Simulation summary

With r²SCAN, we obtain for the calcium iridium silicide Ca3Ir4Si4 (Immm, No. 71) a perceptual lightness L* of 79, an a* coordinate in CIELAB color space of -4, a CIE b* of 5 and a CIELAB chroma of 6.

Calculations on intermetallic Ta5Ni (C2/m, No. 12) with r²SCAN yield a total DOS at the Fermi energy calculated with SOC of 0.80 per eV per atom and an atomization energy per atom with SOC of 7.05 eV per atom.

Calculations on the rubidium thallium bromide RbTl5Br6 (C2/m, No. 12) with HSE06 yield a theoretical smallest direct gap of 3.25 eV, a theoretical band gap with SOC of 2.98 eV and a theoretical direct gap E_g,dir with spin-orbit coupling included of 2.98 eV.

Calculations on the yttrium silver titanium sulfide Y3Ag3TiS8 (R-3m, No. 166) with r²SCAN yield a bulk modulus B_0 of 63 GPa.

With r²SCAN, we obtain for zirconium carbosulfide MAX phase a perceptual lightness L* of 73, an a* coordinate in CIELAB color space of 1, a CIE b* of 8 and a CIELAB chroma of 8.

With r²SCAN+rVV10, we obtain for the cesium calcium indium chloride Cs3Ca2InCl9 (P-3m1, No. 164) a Ca-site V_zz of 0.031 ×10²¹ V/m², a quadrupole asymmetry parameter for calcium of 0.00, a magnitude of C_Q(Ca) of 0.030 MHz, a highest-frequency Ca NQR line of 0.006 MHz, an In-site V_zz of -0.065 ×10²¹ V/m² and a quadrupole asymmetry parameter for indium of 0.10.

With r²SCAN+rVV10, we obtain for the strontium zinc arsenide Sr2ZnAs2 (Cmc2_1, No. 36) a hole effective mass along the a axis of 0.19 m_0, a m*_h,b of 0.87 m_0 and a m_h* (∥ c) of 1.2 m_0.

Calculations on intermetallic BaMg2 (P6_3/mmc, No. 194) with r²SCAN (remark: metallic, and in good metals electrons carry most of the heat) yield an electronic heat conductivity λ_e at room temperature by the Wiedemann–Franz–Lorenz law of 13 W/(m·K), a B/G of 1.67, a longitudinal sound velocity v_L of 3.66 km s⁻¹, a transverse speed of sound of 2.11 km s⁻¹, a v_m of 2.34 km s⁻¹, a Debye characteristic temperature of 215 K and a minimum lattice thermal conductivity of 0.42 W/(m·K).

Calculations on MgNiAl9 (P63/mmc) with r²SCAN yield a mean Bader charge on magnesium atoms of 1.36 e, a mean Bader charge on nickel atoms of -4.39 e and a mean Bader charge on aluminum atoms of 0.34 e.

With r²SCAN+U, we obtain for the lead cadmium manganese fluoride PbCdMn2F8 (Cmmm, No. 65) a conduction-band effective mass of 0.80 m_0.

With r²SCAN, we obtain for the magnesium rhodium phosphide MgRhP (Pnma, No. 62) a mean Bader charge on magnesium atoms of 1.66 e, a mean Bader charge on rhodium atoms of -0.72 e and a mean Bader charge on phosphorus atoms of -0.93 e.

With r²SCAN+rVV10, we obtain for C15H10Br2O (P-1) an O-site V_zz of -18.1 ×10²¹ V/m², a quadrupole asymmetry parameter for oxygen of 0.89, a magnitude of C_Q(O) of 11.2 MHz and a highest-frequency O NQR line of 3.02 MHz.

With r²SCAN+rVV10, we obtain for C11H12N4O3S (P-1, No. 2) an electron DOS mass m_de of 6.5 m_0, a N_C (300 K) of 4.2e+20 cm^-3, a gap to the next-higher conduction band of 0.02 eV, a hole effective mass of 2.6 m_0, a DOS effective mass m*_DOS (holes) of 2.5 m_0 and a valence-band effective DOS at room temperature of 9.9e+19 cm^-3.

Calculations on SrLaPt (Pmmn) with r²SCAN+rVV10 (remark: metallic, and in good metals electrons carry most of the heat) yield a B/G of 1.81, a longitudinal sound velocity v_L of 2.64 km s⁻¹, a transverse speed of sound of 1.49 km s⁻¹, a v_m of 1.66 km s⁻¹, a Debye characteristic temperature of 149 K and a minimum lattice thermal conductivity of 0.28 W/(m·K).

Calculations on the calcium tin sulfide Ca4SnS5 (I4, No. 79) with r²SCAN yield a band gap E_g neglecting spin-orbit coupling (r2SCAN) of 1.69 eV.

With r²SCAN, we obtain for Ca2Yb(BO3)2 (C2/m, No. 12) a mean atoms-in-molecules (AIM) basin volume for Ca of 12.2 Å³, a mean atoms-in-molecules (AIM) basin volume for Yb of 13.6 Å³, a mean atoms-in-molecules (AIM) basin volume for B of 1.6 Å³ and a mean atoms-in-molecules (AIM) basin volume for O of 14.4 Å³.

Calculations on the lanthanum rhodium germanide LaRh4Ge6 (I-42m, No. 121) with r²SCAN yield a per-atom electron population of the occupied La(5d) states of 2.1, a lanthanum 5d band centre (filled states only, Fermi level at zero) of -3.46 eV, a per-atom electron population of the occupied La(4f) states of 0.2, a lanthanum 4f band centre (filled states only, Fermi level at zero) of -2.30 eV, a per-atom electron population of the occupied Rh(4d) states of 8.3 and a rhodium 4d band centre (filled states only, Fermi level at zero) of -3.46 eV.

Calculations on intermetallic Ag3ZnAl2 (Imma, No. 74) with r²SCAN yield a mean atoms-in-molecules (AIM) basin volume for Ag of 19.4 Å³, a mean atoms-in-molecules (AIM) basin volume for Zn of 14.0 Å³ and a mean atoms-in-molecules (AIM) basin volume for Al of 12.0 Å³.

Calculations on the cesium lanthanum lutetium sulfide Cs2LaLuS4 (P-3m1, No. 164) with r²SCAN+rVV10 yield a nearest-neighbour Lu–S distance of 2.76 Å, a nearest-neighbour La–S distance of 2.88 Å and a nearest-neighbour Cs–S distance of 3.47 Å.

Calculations on the lanthanum manganese ruthenium silicide LaMnRuSi2 (I-4m2, No. 119) with r²SCAN yield a free-carrier plasma frequency of 3.41 eV, an RMS Fermi velocity of 5.28 ×10⁵ m/s, an interconnect figure of merit ρλ of 22.8 ×10⁻¹⁶ Ω m², a minimum plasma frequency of 3.14 eV, a maximum plasma frequency of 3.89 eV and a resistivity × MFP along the best axis of 18.2 ×10⁻¹⁶ Ω m².

Calculations on C6H7K2NO9S (P-1, No. 2) with r²SCAN+rVV10 yield a mean atomic volume of 11.4 Å3/atom. In the lab, C6H7K2NO9S (P-1) shows a volume of 11.80 Å³/atom (133 K, diffraction).

With r²SCAN+U, we obtain for the iron tin fluoride FeSnF6 (C2/m, No. 12) a ρ of 3.82 g/cc.

With r²SCAN, we obtain for Y2Fe2Rh2IrB4 (Fmmm) a B-site V_zz of 0.94 ×10²¹ V/m², a quadrupole asymmetry parameter for boron of 0.60, a magnitude of C_Q(B) of 0.926 MHz and a highest-frequency B NQR line of 0.490 MHz.

With r²SCAN, we obtain for CaRhPd2B (P4/mmm) a magnitude of C_Q(B) of 0.372 MHz and a highest-frequency B NQR line of 0.186 MHz.